DFT results

SiO2 (Im-3m), neutral O vacancy (site 1 of 2), 24-atom cell
functional: r2SCAN meta-GGA
calculated largest energy gap near the Fermi level: 5.858 eV
calculated energy gap between occupied and unoccupied states: 5.858 eV
experiment: undoped SiO2 (quartz, P3121): band gap 9.0 eV (approximate)

smirnite (Bi2TeO5), Ga atom occupying a Te lattice site (Ga_Te), 1/4 substitution
functional: N12-SX
calculated largest energy gap near the Fermi level: 2.679 eV
calculated energy gap between occupied and unoccupied states: 0.891 eV
total spin magnetic moment of the cell: 1 Bohr magnetons
largest on-site spin moment: 0.209 Bohr magnetons
experiment: undoped Bi2TeO5 (Aem2): band gap 3.21 eV

Ba2LaNbO6 (C2/m, monoclinic), Rb atom occupying a Ba lattice site (Rb_Ba), 1/6 substitution
functional: HSE06 hybrid DFT
calculated largest energy gap near the Fermi level: 4.218 eV
calculated energy gap between occupied and unoccupied states: 0.112 eV
total spin magnetic moment of the cell: 1 Bohr magnetons
largest on-site spin moment: 0.416 Bohr magnetons

Al4TeSe2S (P3m1, trigonal)
functional: HSE03
calculated largest energy gap near the Fermi level: 1.145 eV
calculated energy gap between occupied and unoccupied states: 1.145 eV

In4TeS3 (Pm)
functional: HSE06 hybrid DFT
calculated largest energy gap near the Fermi level: 2.000 eV
calculated energy gap between occupied and unoccupied states: 2.000 eV

2H-CuAlO2 (P63/mmc, hexagonal)
functional: mBJ
calculated largest energy gap near the Fermi level: 2.175 eV
calculated energy gap between occupied and unoccupied states: 2.175 eV

SrPdF6 (R-3), neutral Sr vacancy, 32-atom cell
functional: HSE06 hybrid DFT
calculated largest energy gap near the Fermi level: 2.846 eV
calculated energy gap between occupied and unoccupied states: 0.000 eV
total spin magnetic moment of the cell: 2 Bohr magnetons
largest on-site spin moment: 0.267 Bohr magnetons

YInSe3 (R-3, rhombohedral), neutral In interstitial (In_i), 30 atoms per supercell
functional: r2SCAN meta-GGA
calculated largest energy gap near the Fermi level: 0.843 eV
calculated energy gap between occupied and unoccupied states: 0.000 eV

BaMgBiF (P4/nmm, tetragonal), Fe atom occupying a Mg lattice site (Fe_Mg), 1/8 substitution
functional: r²SCAN+rVV10
calculated largest energy gap near the Fermi level: 0.530 eV
calculated energy gap between occupied and unoccupied states: 0.530 eV
experiment: undoped BaMgBiF (LaOAgS-type (1111) tetragonal, P4/nmm): band gap 0.9 eV (powder, diffuse reflectance)

Cd6S2SeTe3 (P3m1, trigonal)
functional: r2SCAN meta-GGA
calculated largest energy gap near the Fermi level: 0.540 eV
calculated energy gap between occupied and unoccupied states: 0.540 eV

CdHgZnTe3 (P3m1, trigonal), neutral Zn antisite on the Hg site (Zn_Hg) (site 1 of 2), 36 atoms per supercell
functional: HSE06 hybrid DFT
calculated largest energy gap near the Fermi level: 0.957 eV
calculated energy gap between occupied and unoccupied states: 0.957 eV

CsTlBr2 (R-3m, rhombohedral), neutral missing Cs atom (V_Cs), 28 atoms per supercell
functional: HSE06 hybrid DFT
remark: doubtful: the k-mesh, or the interpolation on it, may be too coarse
calculated largest energy gap near the Fermi level: 3.778 eV

GaAlNP (Cm, monoclinic)
functional: r²SCANh+SOC
calculated largest energy gap near the Fermi level: 0.925 eV
calculated energy gap between occupied and unoccupied states: 0.925 eV

wadsleyite-type Zn2SiO4, As atom occupying a Si lattice site (As_Si), 1/4 substitution
functional: HSE06 hybrid DFT
calculated largest energy gap near the Fermi level: 1.010 eV
calculated energy gap between occupied and unoccupied states: 0.979 eV
total spin magnetic moment of the cell: 1 Bohr magnetons
largest on-site spin moment: 0.219 Bohr magnetons
experiment: undoped Zn2SiO4 (willemite, R-3): band gap 5.4 eV

Pb3SnS4 (Pm, monoclinic), neutral missing S atom (V_S) (site 4 of 4), 32 atoms per supercell
functional: r²SCAN0
calculated largest energy gap near the Fermi level: 1.001 eV
calculated energy gap between occupied and unoccupied states: 1.001 eV

ZnS (P3m1), Ca substituting for Zn (site 1 of 8), 1 in 24
functional: DFT-LDA
calculated largest energy gap near the Fermi level: 1.881 eV
calculated energy gap between occupied and unoccupied states: 1.881 eV
experiment: undoped ZnS (sphalerite, F-43m): band gap 3.6 eV